Within rVV10, BaBi2Te4 (No. 166) is found to have a calculated Eg^dir of 0.428 eV. AgAu2TeSe3I (Cm) was studied in r²SCAN (remark: doubtful), where its orientationally averaged effective hole mass (harmonic average) equals 0.875 m0. MoN (P63/mmc) (+1% uniaxial strain along [0001]) was studied in HSE, where its volume per atom equals 9.8 A^3/atom. When unstrained MoN (P63mc) is measured, the volume is 10.01 Å³/atom (diffraction). Within r²SCAN, F6FeMg (No. 148) (+2.4% biaxial strain parallel to (0001)) (remark: doubtful: two programs disagree under PBEsol) is found to have a density of states within about 0.2 eV of the Fermi energy of 0.579 states/eV per atom, a spin polarisation near the Fermi level of 100 % and a maximum site-projected spin moment of 3.392 μ_B. Within GGA-PBEsol, CdZr (No. 129) is found to have a phonon resistivity ρph perpendicular to c at room temperature of 22.90 uOhm cm, a ρph(300 K) along c of 28.95 uOhm cm, an e-ph coupling constant of 0.580 and a 300 K electron mean free path of 7.038 nm. Within r2SCAN+rVV10, InSb2ScTe6 (No. 160) is found to have a volume per atom of 31.8 A^3/atom. Within optB88-vdW, B2S2Ti3Zr (No. 156) is found to have a volume per atom of 14.1 A^3/atom. CoMn3Ni4 (P4/mmm) (+2.4% uniaxial strain along [110]) was studied in LDA (remark: not the ground state), where its net magnetic moment μ equals 0.89 Bohr magnetons per atom. Within GGA-PBEsol, BaSbY (No. 129) (remark: doubtful) is found to have a phonon resistivity ρph perpendicular to c at room temperature of 216.2 uOhm cm, a ρph(300 K) along c of 476.9 uOhm cm, an e-ph coupling constant of 1.164 and a 300 K electron mean free path of 2.430 nm. Ti2Nb2Ru (R-3m) was studied in HISS, where its calculated bandgap energy equals 0.00 eV. Within GGA-PBEsol, CuHfIr (No. 63) (biaxially strained by -2.25% in the (010) plane, cell otherwise fixed) is found to have a lowest optical phonon frequency at Γ (imaginary shown as negative) of 85.70 cm-1. HfZr2SiO8 (I-42m) (at 5 GPa) was studied in HSE, where its calculated Eg^dir equals 6.255 eV. Within r²SCAN, Cr7Ta (No. 139) is found to have a lowest optical phonon frequency at Γ (imaginary shown as negative) of 149.7 cm-1. N2STa3 (No. 194) was studied in r²SCAN, where its density of states within about 0.4 eV of the Fermi energy equals 0.499 states/eV per atom. Within HSE, BaLaP2Pd2 (No. 164) (P = 6 GPa) (remark: without LO-TO splitting) is found to have a highest optical phonon frequency at Γ of 298 cm-1. Cu2MgSe3SiTe (No. 8) was studied in GGA-PBEsol, where its volume per atom equals 22.9 A^3/atom.